Calculated properties

| Crystal | Space group | Case | Functional | Calculated E_gap [eV] | measured |
|---|---|---|---|---|---|
| Cr₂Ni₂AgAu₃ | Fmmm, no. 69 | - | DFT-HSE06 | 0.00 | - |
| MgCu2SiS4 | Pmn21 | +1% biaxial strain in the (001) plane | mBEEF | 2.36 | unstrained MgCu2SiS4 (Pmn21): band gap = 3.2 eV (powder, UV/Vis/NIR diffuse reflectance) |
| RbLi₂BrCl₂ | Immm, no. 71 | +1.6% uniaxial strain along [010] | DFT-r2SCAN | 5.56 | - |
| Hf2Ag2ZnF14 | C2/m | at 5 GPa | DFT-HSE06 | 0.98 | - |